{"formula": "Li2YTe2F", "sg": "Cmmm, #65", "xc": "GGA-PBEsol", "calculated density [g/cc]": 3.992, "⟨dNN⟩ [Å]": 2.601, "cell parameter a [Å]": 7.916, "cell length b [Å]": 9.174, "c-axis length [Å]": 4.319, "mean distance d_avg of the 8 nearest atoms from the Li site [Å]": 3.150}
{"formula": "KNbO3", "sg": "Pm-3m", "case": "+1.5% biaxial strain in the (001) plane", "xc": "GGA-PBEsol", "calculated electronic band gap [eV]": 1.4}
{"formula": "GeSi5C6", "sg": "P3m1, #156", "xc": "HSE06@PBE", "calculated electronic band gap [eV]": 2.7}
{"formula": "GeSc2S2Te2", "sg": "Imm2, #44", "xc": "rev-vdW-DF2", "calculated electronic band gap [eV]": 0.0}
{"formula": "RhCo", "sg": "R-3m, #166", "case": "+0.8% uniaxial strain along [0001]", "xc": "GGA-PBEsol", "N(E) within ~0.2 eV of EF [states/eV per atom]": 1.514, "avg. Fermi velocity vF [10⁵ m/s]": 3.564, "spin polarization P close to the Fermi level [%]": -18.23, "maximum site-projected spin moment [μ_B]": 1.744, "strain energy Es [meV per atom]": 0.826, "σ_uniaxial (tensile > 0) [GPa]": 3.100}
{"formula": "rock-salt ZrN", "experiment": "bulk modulus 216 GPa (single crystal, from measured single-crystal elastic constants)", "xc": "GGA-PBE", "bulk modulus K [GPa]": 250}
{"formula": "Ni3Fe", "sg": "R-3m", "case": "+2% biaxial strain in the (0001) plane", "experiment": "unstrained Ni3Fe (Pm-3m): volume 11.14 Å³/atom (diffraction)", "xc": "GGA-PBEsol", "volume per atom [Å^3/atom]": 11}
{"formula": "LuV4Cr3O12", "sg": "C2/m", "xc": "PBE+U", "formation enthalpy [eV atom⁻¹]": -2.5}
{"formula": "As2Se3", "case": "two-dimensional crystal", "xc": "HSE06@PBE", "valence band maximum below the vacuum level [eV]": 5.6}
{"formula": "TlGaSSe", "sg": "P3m1", "xc": "PBE+D3", "remark": "doubtful: it includes the strain energy of another functional's geometry", "formation enthalpy [eV atom⁻¹]": -0.4}
{"formula": "ordered Ta0.5Nb0.5MoIr2Si2", "sg": "Pm, #6", "case": "-2.4% biaxial strain in the (001) plane", "xc": "GGA-PBEsol", "remark": "doubtful", "strain energy Es [meV per atom]": 25.40}
{"formula": "NdNi2Ge2", "sg": "I4/mmm, #139", "xc": "LAK", "magnetic moment per atom [Bohr magnetons per atom]": 0.9}
{"formula": "ZrSiC2", "sg": "P-4m2, #115", "xc": "GGA-PBEsol", "remark": "without LO-TO splitting", "top zone-centre optical mode [1/cm]": 722}
{"formula": "GaAl5P6", "sg": "Pm", "xc": "GGA-PBEsol", "formation enthalpy [eV atom⁻¹]": -0.5}
{"formula": "Hg2SO4", "sg": "P2/c, #13", "case": "-3% biaxial strain in the (001) plane, other dimensions held", "xc": "vdW-DF2", "hole conductivity effective mass (directional harmonic mean) [mₑ]": 0.460, "strain energy Es [meV per atom]": 11.43, "mean biaxial stress (tension positive) [GPa]": -3.539}
{"formula": "Ge2Si", "sg": "Pmn21", "xc": "LDA", "formation enthalpy [eV atom⁻¹]": 0.0}
{"formula": "Li2AgAlN2", "sg": "Pmn21", "case": "at 12 GPa", "xc": "GGA-PBE", "remark": "doubtful: the gap is so narrow that the bands may be inverted", "conduction-band effective mass [mₑ]": 0.37}
{"formula": "trigonal Te", "case": "+2.4% uniaxial strain along [1-100], other dimensions held", "xc": "LDA", "strain energy Es [meV per atom]": 3.106, "σ_uniaxial (tensile > 0) [GPa]": 1.225}
{"formula": "defect stannite ZnIn2Se4", "sg": "I-42m", "xc": "MACE-MPA-0 (machine-learned potential)", "formation enthalpy [eV atom⁻¹]": -0.6}
{"formula": "GeSi5", "sg": "Imm2, #44", "case": "at 2 GPa", "xc": "LDA", "calculated electronic band gap [eV]": 0.4}
{"formula": "SrHfCu2Sb4", "sg": "P4mm, #99", "case": "at 4 GPa", "xc": "rSCAN", "N(E) within ~0.2 eV of EF [states/eV per atom]": 0.338}
{"formula": "In2AlPSb2", "sg": "Cm", "xc": "optB88-vdW", "volume per atom [Å^3/atom]": 31}
{"formula": "theta-TaN", "xc": "PET-OMAD-S (machine-learned potential)", "elastic modulus C44 [GPa]": 186.8}
{"formula": "TiTaCoAl3", "sg": "Amm2, #38", "case": "+2.25% biaxial strain in the (010) plane, other dimensions held", "xc": "PET-OMat-S (machine-learned potential)", "strain energy Es [meV per atom]": 13.14, "mean biaxial stress (tension positive) [GPa]": 5.945}